First-principles data

Task: estimate the mBEEF result for Y₃PdAg₂ (P4/mmm, No. 123) (fixed Y₃PdZn₂ cell).
Answer: near-Fermi-level density of states (DOS, window half-width ≈ 0.2 eV) 0.669 states/eV per atom

Task: estimate the r²SCAN result for Mo₂IrAl₉ (P312, No. 149).
Answer: electron-phonon resistivity at 300 K 49.2 μΩ cm

Q: What does PBEsol give for AgVF6 (C2/m) (-1% uniaxial strain along [010])?
A: The lattice parameter along the a axis is 9.608 Å, the lattice constant b is 5.796 Å, the c-axis lattice parameter is 5.592 Å, the density is 3.564 g cm⁻³, the average nearest-neighbor distance is 1.861 Å and the smallest first-neighbour distance of fluorine is 1.790 Å.

Task: estimate the SevenNet-l3i5 (machine-learned potential) result for XA-type Ti₂CoAl (remark: without LO-TO splitting).
Answer: maximum zone-center phonon frequency (no LO-TO splitting) 314 cm-1

Task: estimate the HSE06 result for Rh₂ZnB₂ (I4/mmm, No. 139).
Answer: lowest zone-center optical phonon frequency (negative if imaginary) 163.7 cm-1

Task: estimate the r²SCAN result for Ni₂CuAl (I4̄m2, No. 119).
Answer: electron-phonon resistivity at 300 K 7.0 μΩ cm

Q: What does MS1 give for Li₄ZnN₂ (R3̄m, No. 166)?
A: The theoretical E_g^dir is 2.452 eV.

Task: estimate the r2SCAN0 result for Ga₄PAs₃ (Pm, No. 6) (fixed Al₄PAs₃ cell).
Answer: theoretical E_g^dir 2.383 eV
As measured, Ga4PAs3 (alloy, F-43m) has a band gap of 1.72 eV (film, photoluminescence).

Q: What does AM05 give for Ir2Cu2Pd (C2/m)?
A: The theoretical VBM–CBM gap is 0.00 eV.

Task: estimate the PET-OMAD-S (machine-learned potential) result for Y2B3C (Imm2).
Answer: formation energy -0.54 eV atom⁻¹

Q: What does r²SCAN give for Cd₂SnGeP₄ (I4̄, No. 82)?
A: The effective mass of electrons is 0.09 m₀.

Task: estimate the PET-OMat-S (machine-learned potential) result for LiCdN (R3m).
Answer: c44 11.67 GPa, Poisson's ratio ν_H in the Hill approximation 0.299, longitudinal acoustic velocity (polycrystalline average) 3.284 km s⁻¹, speed of sound (shear waves, polycrystal) 1.758 km s⁻¹ and θ_D from the mean sound velocity 236.1 K

Task: estimate the MGGAC result for CsRbS₂ (Pmc2₁, No. 26).
Answer: hole eff. mass (directional harmonic avg.) 1.167 m₀

Task: estimate the PET-OMat-S (machine-learned potential) result for Rb3K3TeS2Se3 (R3) (-1.5% uniaxial strain along [1-100]) (remark: without LO-TO splitting).
Answer: maximum zone-center phonon frequency (no LO-TO splitting) 348 cm-1

Q: What does HSE06 give for MgCdTe₂ (P4̄m2, No. 115)?
A: The theoretical E_g^dir is 2.305 eV.

Q: What does rVV10 give for As₃PO₄F₄ (P1, No. 1)?
A: The formation energy is -1.77 eV atom⁻¹.